First-principles data

formula & symmetry & system & method & remark & result & expt. \\
\hline
monoclinic CaFe3O12Si4 & C2, No. 5 & - & r²SCAN+U & - & largest atomic moment 3.51 μB; magnetisation 0.00 T; lead of parallel spins over the best other order -1 meV per magnetic atom & - \\
tetragonal Ba2Nb5O9 & P4/mmm, No. 123 & - & isotropic Eliashberg theory in r²SCAN & - & superconducting temperature by isotropic Eliashberg theory in r2SCAN, with any correction for spin-orbit coupling 0.0 K & - \\
tetragonal InNaTe4Zn2(102) & I-42m, No. 121 & - & r2SCAN & - & surface energy 0.2 J/m² & - \\
hexagonal Hf3N4Na & P6_3/mmc, No. 194 & - & r²SCAN, from the Fermi surface & - & mean plasma frequency 3.35 eV & - \\
tetragonal C2TaZr(110) & P4/mmm, No. 123 & - & r2SCAN & - & work function 3.4 eV & - \\
tetragonal Bi2ErIO4 & P4/mmm, No. 123 & - & r²SCAN+rVV10 & - & density 8.98 g/cm³; energy above competing phases -59 meV/atom & - \\
Ho4Rh7Ge6 & Im-3m & - & r2SCAN & - & volume 17 Å³ per atom & - \\
ZnTe & F-43m & - & r2SCAN & without LO-TO splitting & highest zone-center phonon frequency 176 cm⁻¹ & highest zone-centre phonon = 177 cm⁻¹ (zinc blende, single crystal, 300 K, off-resonance Raman) \\
Mg2C3 & C2/m & - & a model fitted to full electron-phonon transport (PBEsol, on bands fitted to HSE06's) & - & best power factor with holes, as a mean over directions, by a model fitted to full matrix elements 7.6 μW/(cm K²) & - \\
tetragonal CdHgMg2S4 & I-42m, No. 121 & - & r2SCAN & - & bulk modulus 59 GPa & - \\
rhombohedral magnesium orthotellurate & R-3, No. 148 & - & HSE06 & - & lattice thermal conductivity in its best direction at 300 K by the Boltzmann equation in HSE06 7.56 W/(m K) & - \\
irarsite (AsIrS) & P2_13, No. 198 & - & AMSET (on r²SCAN's bands) & - & mobility of electrons in the photodiode 211.0 cm²/(V s); mobility of holes in the photodiode 187.2 cm²/(V s) & - \\
Ti11O18 & P1 & (02-1) surface & r2SCAN & - & surface energy 1.2 J/m² & - \\
orthorhombic Hf3OZn & Cmcm, No. 63 & gap: HSE06 & Meep, on r²SCAN+rVV10 & - & mask's difference in best focus between two pitches 6.2 nm; contrast of the mask's dense lines 96.8 % & - \\
alumotantite (aluminum tantalate) & - & (110) surface plane & r²SCAN+rVV10 & - & surface energy 1.7 J/m² & - \\
tetragonal MgN5Zr4 & I4/m, No. 87 & - & r2SCAN & - & root-mean-square Fermi velocity 8.55 10⁵ m/s; plasma frequency along a 4.86 eV; plasma frequency along b 4.86 eV; plasma frequency along c 7.19 eV & - \\
tetragonal ordered In0.5Al0.5Sb & P-4m2, No. 115 & - & DD-RSH-CAM with spin-orbit coupling & - & computed excess of the least direct gap over the band gap by DD-RSH-CAM 0.00 eV & - \\
kochkarite (Bi4PbTe7) & - & temperature: 600, bands: hse06 & Boltzmann transport at a constant relaxation time (r²SCAN's bands fitted to HSE06's, with spin-orbit coupling) & - & Seebeck coefficient without doping at 600 K 83 μV/K & - \\
cubic Al5MgO8(211) & F-43m, No. 216 & - & r2SCAN & - & surface energy 0.2 J/m² & - \\
cubic CaPRh(520) & P2_13, No. 198 & - & r2SCAN & - & work function 3.7 eV & - \\
tetragonal Co8Ge & I4/mmm, No. 139 & - & r2SCAN & - & net magnetic moment 1.6 μB per atom & - \\
hexagonal InZr3(30-31) & P6_3/mmc, No. 194 & - & r2SCAN & - & surface energy 1.7 J/m² & - \\
cubic La3MgO & Pm-3m, No. 221 & - & r²SCAN+rVV10 & - & volume 27 Å³ per atom & - \\
cubic titanium(IV) carbonate & Pa-3, No. 205 & - & HSE06 & - & net magnetic moment 0.0 μB per atom & - \\